Calculated properties

Task: estimate the an estimate of Ce³⁺'s light (r²SCAN+U ΔSCF and a learned potential's force constants) result for Y(NH2)3 (space group R-3).
Answer: estimated Stokes shift of Ce³⁺ 0.44 eV and estimated width of each of Ce³⁺'s two emission bands at 300 K 276 meV

Q: What does r²SCAN give for Ni2AcAs2 (space group #129)?
A: The volume is 18 Å³ per atom.

Task: estimate the r²SCAN result for a neutral N vacancy in Li7Zr4N7 (space group P3m1).
Answer: change of the net moment by a vacancy 0.00 μB

Q: What does the study of a defect in HSE06 (on r²SCAN+rVV10's structures) give for F_{O} in KPb4As3O12 (space group #173)?
A: The dopant donor level below the conduction-band bottom, by HSE06 is 2.01 eV, the defect's acceptor level by HSE06, above the valence-band top is 2.55 eV and the defect's deepest level by HSE06, from the nearer band edge is 2.01 eV.

Q: What does r²SCAN give for a (311)-oriented Sn2InNi20B6 surface (space group #225) (nonmagnetic calculation)?
A: The surface energy is 2.2 J/m².

Q: What does r²SCAN+U (on a learned potential's structures, which DFT didn't relax again where its forces were small, with any size correction from that potential's own relaxations) give for Al4Ga3MnO12 (space group #2) (ion: Cu, by: interstitial, directions: 1) (remark: here with no correction for the supercell's size)?
A: The migration barrier for interstitial Cu along the easiest path is 1.37 eV.

Task: estimate the r²SCAN+U result for holmium titanate (Ho2Ti2O7) (space group #227) (remark: 4f moments left out).
Answer: net magnetic moment 0.0 μB per atom

Task: estimate the r²SCAN result for Dy3InSe6 (space group Pnnm).
Answer: formation energy -1.8 eV per atom

Q: What does r²SCAN give for Ir4Sc4Ba (space group #129)?
A: The formation energy is -0.9 eV per atom.

Task: estimate the HSE06 result for magnesium fluoride (MgF2) (space group #164).
Answer: volume 14 Å³ per atom
In the lab, MgF2 (P42/mnm) shows a volume of 10.87 Å³/atom (diffraction).

Task: estimate the r²SCAN result for a (100)-oriented Mo6RaO12 surface (space group #87) (remark: on (100), next to Mo and O).
Answer: energy of H2's fragments side by side in r2SCAN -0.79 eV

Task: estimate the r²SCAN (on a learned potential's structures, which DFT didn't relax again where its forces were small, with any size correction from that potential's own relaxations) result for SrCa3CdO5 (space group Cm) (remark: here with no correction for the supercell's size).
Answer: migration barrier for interstitial Cu along the easiest path 0.63 eV

Q: What does r²SCAN give for Pt12Th (space group #71)?
A: The density is 19.23 g/cm³, the energy above competing phases is 57 meV/atom, the cohesive energy is 6.04 eV/atom and the states at Fermi level is 0.87 per eV per atom.

Task: estimate the r²SCANh result for Sn6Ge16IrTaO48 (space group #1).
Answer: formation energy -1.8 eV per atom

Q: What does r²SCAN+U give for Ra2TaMoO6 (space group Fm-3m)?
A: The volume is 14 Å³ per atom.

Q: What does the study of adsorption in HSE06+D4 (starting from r²SCAN+rVV10's structures) give for a (011)-oriented ReCu2Cl6 surface (space group #14) (slab: large)?
A: The adsorption energy of CO by HSE06+D4 is -0.83 eV.

Task: estimate the r²SCAN result for In3Bi2O5F5 (space group #2).
Answer: net magnetic moment 0.0 μB per atom

Task: estimate the r²SCAN result for GaScAgYO5 (space group #157).
Answer: volume 13 Å³ per atom

Task: estimate the r²SCAN+rVV10 result for a (012)-oriented SnBaS3 surface (space group #62).
Answer: surface energy 0.6 J/m²

Q: What does r²SCAN give for Pt2Mo (space group #71)?
A: The shear modulus is 146 GPa and the Young's modulus is 375 GPa.

Task: estimate the r²SCAN result for Ga4Au7Ni12 (space group #12).
Answer: volume 14 Å³ per atom

Task: estimate the r²SCAN+rVV10 result for Cs2PdAu2 (space group Cmcm).
Answer: formation energy -0.2 eV per atom

Q: What does r²SCAN give for barium bismuthate (BaBiO3) (space group #14)?
A: The computed band gap is 0.5 eV.

Task: estimate the r²SCAN result for MoCu3AsSe3 (space group #160).
Answer: bulk modulus 43 GPa

Q: What does r²SCAN, Reuss's bound at 300 K give for alpha-zirconium monosilicide (space group #62)?
A: The Reuss bulk modulus at 300 K by r2SCAN is 143.9 GPa.

Task: estimate the r²SCAN result for Pt2RhGe (space group Cmcm).
Answer: volume 16 Å³ per atom

Task: estimate the GGA-PBEsol result for ZnPt5Ta (space group #123).
Answer: formation energy -0.6 eV per atom

Q: What does r²SCAN give for SnAlMgNa3O6 (space group #5)?
A: The formation energy is -2.4 eV per atom.

Q: What does r²SCAN give for HfSc3As4 (space group #221)?
A: The volume is 20 Å³ per atom.

Task: estimate the r²SCAN+rVV10 result for BaSe3S4 (space group #143).
Answer: computed band gap 1.5 eV

Q: What does r²SCAN give for a (111)-oriented SnAl3ZnN5 surface (space group #82) (remark: may be polar)?
A: The surface energy is 2.4 J/m².

Task: estimate the HSE06 result for CuGe12Si16P3 (space group #1).
Answer: computed least direct gap 0.80 eV